Computed values

- GaAlN$_2$ in P3m1: DFT-PBEsol computed minimum direct energy gap 2.730 eV
- C15 HfV$_2$: DFT-PBE lowest q = 0 optical phonon frequency ν$_{opt}$ (minus sign if imaginary) -85.33 cm^-1
- TaW$_3$S$_2$Se$_6$ in Pm, +0.75% [001] uniaxial strain: DFT (LDA) electronic DOS in a window of about ±0.4 eV centered on the Fermi energy 0.260 states/eV per atom, elastic strain energy 0.258 meV per atom, uniaxial stress (tension positive) 0.564 GPa
- Li$_2$PbNAs in P4/mmm: MACE-MPA-0 (machine-learned potential) second-order elastic constant C$_{44}$ 16.98 GPa, Poisson's ratio (Voigt–Reuss–Hill average) 0.301, polycrystalline longitudinal sound velocity 3.884 km s⁻¹, shear sound speed (polycrystalline) 2.073 km s⁻¹, Debye temperature from elastic constants 271.9 K
- B$_2$NP in P-3m1: GFN1-xTB (tight binding) volume 10.3 A^3/atom
- antiperovskite Mn$_3$ZnC in Pm-3m: DFT-PBE lattice parameter a 3.869 Å, crystallographic density D$_x$ 6.944 g/cm^3, average nearest-neighbor distance ⟨d$_{NN}$⟩ 2.095 Å; vs lab value: a = 3.93 Å (powder)
- WMoS4, sheet: PBE0@PBE E$_{vac}$ − E$_{CBM}$ 3.47 eV
- GaAl$_2$As$_3$ in P3m1, biaxially strained by +2.4% in the (0001) plane: DFT-PBEsol (remark: without LO-TO splitting) maximum zone-center phonon frequency (no LO-TO splitting) 361 cm^-1
- Co$_3$NiSi$_8$ in Cmmm: DFT-PBE maximum distance from Co to its first-shell neighbors 2.328 Å
- CuSn$_3$O$_4$ in P4mm, keeping the CdSn$_3$O$_4$ lattice: rev-vdW-DF2 average nearest-neighbor distance ⟨d$_{NN}$⟩ 2.162 Å, mean bond length between the Cu site and its 4 nearest neighbours 1.986 Å
- In$_3$P$_2$As in C222$_1$: PET-OMat-S (machine-learned potential) B$_0$ 54 GPa
- 1T-HfS2 in P-3m1, +2% uniaxial strain along [1-100], other dimensions held: r2SCAN+D3(BJ)-ATM static dielectric constant κ 25.7; vs lab value: unstrained HfS2 (CdI2 type, P-3m1): static permittivity = 23.1 (in the basal plane, 298 K, from oscillator fit to reflectance, infrared reflectance)
- Sn2Si4C5Ge in Pm, +0.5% uniaxial strain along [100]: DFT (LDA) electronic DOS in a window of about ±0.4 eV centered on the Fermi energy 0.085 states/eV per atom
- Ga$_2$InAl$_2$N$_5$ in R3m, biaxially strained by +1% in the (0001) plane: DFT-PBE volume 10.2 A^3/atom
- KH in Fm-3m: DFT-PBEsol static dielectric constant κ 7.6
- InSe, 2D slab: DFT-PBEsol E$_{vac}$ − E$_{CBM}$ 4.37 eV
- TlAlPAs in Pmm2: DFT (LDA) B$_0$ 68 GPa
- FeCoGeSi in P2$_1$, biaxially strained by +1.5% in the (001) plane: DFT-PBE volume 12.0 A^3/atom
- ScTaSbP in P-6m2, P-6m2 site ordering, fraction of unlike pairs = 5%: RPBE (remark: doubtful: it includes the strain energy of another functional's geometry) ΔE relative to the P-6m2 ordered structure (30% unlike pairs) 7.099 meV per atom
- Zn$_2$SSe in P3m1: DFT-PBE effective mass of electrons 0.13 m0
- BaCuTeF in P4/nmm: DFT-PBEsol lowest q = 0 optical phonon frequency ν$_{opt}$ (minus sign if imaginary) -33.26 cm^-1
- MoGeSi in I4mm, biaxially strained by +2.4% in the (001) plane: RPBE (remark: doubtful: the average over energy may be far from the value at the Fermi level itself, and can even change the other way) electronic DOS in a window of about ±0.2 eV centered on the Fermi energy 0.132 states/eV per atom
- ZrSSe, 2D slab, +2% in-plane biaxial strain: optB88-vdW (remark: doubtful) E$_{vac}$ − E$_{CBM}$ 5.24 eV
- BaFI in P4/nmm, keeping the BaFBr lattice: PW91 effective mass of electrons 0.44 m0
- Al4P2AsSb in Pm: DFT-PBE crystallographic density D$_x$ 3.216 g/cm^3, average nearest-neighbor distance ⟨d$_{NN}$⟩ 2.437 Å, lattice parameter a 7.020 Å, b-axis lattice constant 4.062 Å, c lattice constant 7.032 Å, angle between the a and c axes of the conventional cell 109.3 deg
- NiBr$_2$ in P-3m1, octahedral 1T input geometry: rev-vdW-DF2 net magnetic moment μ 0.67 μB per atom
- L12 NbRu$_3$ in Pm-3m, at 7.5 gigapascals: DFT-PBEsol second-order elastic constant C$_{44}$ 203.1 GPa, Poisson's ratio (Voigt–Reuss–Hill average) 0.296, polycrystalline longitudinal sound velocity 6.710 km s⁻¹, shear sound speed (polycrystalline) 3.609 km s⁻¹, Debye temperature from elastic constants 498.8 K
- In$_2$O$_3$ in C2/m: DFT-PBEsol crystallographic density D$_x$ 6.970 g/cm^3, average nearest-neighbor distance ⟨d$_{NN}$⟩ 2.090 Å, lattice parameter a 12.12 Å, b-axis lattice constant 3.314 Å, c lattice constant 6.864 Å, angle between the a and c axes of the conventional cell 106.3 deg; vs lab value: In2O3 (phase not stated): density = 7.179 g/cm³ (cubic)
- CdZn$_3$Te$_4$ in P3m1: Stillinger-Weber (force field) B$_0$ 50 GPa
- Mg$_4$SnSiO$_8$ in P3m1, keeping the Mg$_4$GeSiO$_8$ lattice: revPBE directionally averaged hole effective mass (harmonic mean) 2.925 m0
- MnCo$_4$Ni$_3$ in P-4m2, +1.6% equibiaxial strain in (100), other strain components zero: DFT-PBEsol net magnetic moment μ 1.40 μB per atom
- BaMnPAs in I4/mmm, biaxially strained by +1.6% in the (110) plane: DFT-PBEsol perpendicular strain ε$_⊥$ along the (110) normal -0.760 %